formula & space group & system & functional & remark & result & experiment \\
\hline
3C-AlN & - & uniaxial [111] strain of -1% & rMGGAC & - & calculated band gap 4.1 eV & unstrained AlN (zincblende, F-43m): band gap 5.34 eV \\
LaPdGa2Si (lanthanum palladium gallium silicide) & No. 44 & - & DFT-PBEsol & - & energy of formation -0.8 eV per atom & - \\
KGaSnSeS3 & P1 & - & hybrid DFT (HSE06) & without LO-TO splitting & top optical phonon 371 cm⁻¹ & - \\
AuSb & Cmcm & - & vdW-DF & doubtful: it relaxed to a cell whose proportions differ from the given one's by over 8%; without LO-TO splitting & top optical phonon 149 cm⁻¹ & - \\
AlIn3S6 & Cm & - & DFT-PBEsol & - & volume 28 Å³ per atom & - \\
wurtzite-derived Zn2PN3 & - & biaxially strained by -2% in the (010) plane & DFT-PBEsol & - & lowest optical phonon at the zone centre (negative if imaginary) 126.4 cm⁻¹; mean electronic relative permittivity 5.428; long-wavelength refractive index (mean over directions) 2.330 & - \\
Zn3S2Te & Imm2 & - & MS1 & doubtful & hole mass (harmonic mean over directions) 0.498 m_e & - \\
LaMgAg2In2 & P-3m1 & - & DFT-PBEsol & - & resistivity at 300 K 38 μΩ cm & - \\
CuNb2S5O & P1 & +3% uniaxial strain along [010] & PBEsol+DMFT & - & largest lasting moment of a d shell in the paramagnet 0.060 μB; largest instantaneous moment of a d shell 1.619 μB; mass enhancement of the quasiparticles 1.024 & - \\
La2Rh intermetallic & No. 166 & - & hybrid DFT (HSE06) & doubtful: it relaxed to a cell whose proportions differ from the given one's by over 8% & density of states within about 0.2 eV of the Fermi level 0.894 states/eV per atom; mean Fermi velocity 3.743 10⁵ m/s & - \\
RbVI3 (rubidium vanadium iodide) & No. 194 & constrained to the CsVI3 lattice & PBEsol+DMFT & - & largest lasting moment of a d shell in the paramagnet 3.004 μB; largest instantaneous moment of a d shell 3.090 μB & - \\
Li2ThPbSe4 (lithium thorium lead selenide) & No. 10 & - & PET-MAD-S 1.6 (machine-learned potential) & - & shear modulus (Hill average) 21.58 GPa; Young's modulus (Hill average) 54.56 GPa; Poisson's ratio (Hill average) 0.264; longitudinal speed of sound in a polycrystal 3.261 km/s; transverse speed of sound in a polycrystal 1.847 km/s; elastic Debye temperature 208.5 K & - \\
C15 TaV2 & Fd-3m & +0.8% biaxial strain in the (111) plane & DFT (r2SCAN) & - & lattice constant a 7.110 Å; density 10.46 g/cm³; mean distance to the nearest neighbour 2.638 Å; shortest distance from Ta to its first shell of neighbours 2.920 Å; longest distance from Ta to its first shell of neighbours 3.091 Å; strain normal to the (111) plane -1.228 % & unstrained TaV2 (Fd-3m): a = 7.16 Å (diffraction) \\
La1 O1 Se1 & No. 139 & - & DFT-PBEsol & - & mean electron mass 0.45 electron masses & - \\
Al5N2Sb2P & Cm & - & MACE-MPA-0 (machine-learned potential) & doubtful: it relaxed to a cell whose proportions differ from the given one's by over 8% & elastic Debye temperature 365.8 K & - \\
C2 P2 Ti1 V3 & No. 156 & - & MACE-MPA-0 (machine-learned potential) & - & shear modulus (Hill average) 136.9 GPa; Young's modulus (Hill average) 342.0 GPa; elastic constant C11 383.7 GPa; elastic constant C12 123.8 GPa; elastic constant C13 169.8 GPa; elastic constant C33 345.7 GPa & - \\